Computed values

compound, space group, system, method, remark, work function [eV], expt.
InZn3Ca4, "I4/mmm, no. 139", "(100) slab, 13.0 Å slab", LDA, -, 2.52, -
Bi2CuY, "P4/nmm, no. 129", "(100) slab, 9.0 Å slab", LDA, -, 4.22, -
WO2, "Fm-3m, no. 225", "(110) slab, 8.6 Å slab", r²SCAN, -, 4.07, WO2 (P21/c): work function = 4.95 eV
Ni3Fe2Mn5, "P4/mmm, no. 123", "(110) slab, 6.0 Å slab", PBEsol, doubtful, 4.80, -
Mn3Ta2Hf, "P4/mmm, no. 123", "(110) slab, 4.3 Å slab", PBEsol, -, 4.37, -
1T-TaS2, "P-3m1, no. 164", "freestanding sheet, 3-layer slab", rev-vdW-DF2, -, 5.29, TaS2 (P-3m1): work function = 5.2 eV
Ni7Pd3, "C2/m, no. 12", "(100) slab, 6.4 Å slab", r²SCAN, -, 4.44, -
PtScY, "P-62m, no. 189", "(10-10) slab, 18.3 Å slab", rev-vdW-DF2, -, 3.01, -
CrCoO4, "Cmcm, no. 63", "(110) slab, 8.9 Å slab", PBEsol, doubtful, 4.74, -
ZnAgMn, "P4/nmm, no. 129", "(110) slab, 5.9 Å slab", r2SCAN+rVV10, -, 4.61, -
SrBa3, -, "(001) surface slab, film thickness ~14 Å, {110}-oriented with respect to the parent cubic axes", r²SCAN, -, 2.48, -
GaRh5Y6, "Immm, no. 71", "(001) slab, 21.7 Å slab", PBEsol, -, 3.39, -
Co2Sc5, "C2/c, no. 15", "(001) slab, 12.6 Å slab", r²SCAN, -, 3.36, -
ScHfZr2, Pnma, "(001) surface, 6.4 Å film", r2SCAN+SOC, -, 3.20, -
Sc3Ru2IrAl3, P-62m, "(10-10) surface, 11.7 Å film", r2SCAN+SOC, -, 3.47, -
Cd2Cu9Ca, -, "(100) surface slab, thickness t ≈ 8 Å", HSE06, -, 4.26, -
V2NbC, "Cmcm, no. 63", "(010) slab, 13.2 Å slab", HSE06, -, 3.88, -
IrBiSb, P21/c, "(100) surface, 18.3 Å film", PBEsol, -, 4.43, -
NbTi2Ge6, "C222, no. 21", "(001) slab, 20.2 Å slab", PBEsol, -, 4.11, -
L12 TaRh3, Pm-3m, "(111) surface, 4.4 Å film", r²SCAN, -, 4.88, -
NbZrHfS6, -, "neutral Nb on the Zr site (NbZr) in a sheet, supercell of 36 atoms", r2SCAN+SOC, -, 5.63, -
GdP, -, "(001) surface slab, thickness ~8 Å, Y replacing the outermost Gd atoms", PBEsol, -, 3.90, -
AlIrRuTi, -, "(110) surface slab, thickness ~11 Å, Tl replacing the outermost Al atoms", PBEsol, -, 4.38, -
ZrScMg, "I4mm, no. 107", "(100) slab, 8.0 Å slab", LDA, -, 2.68, -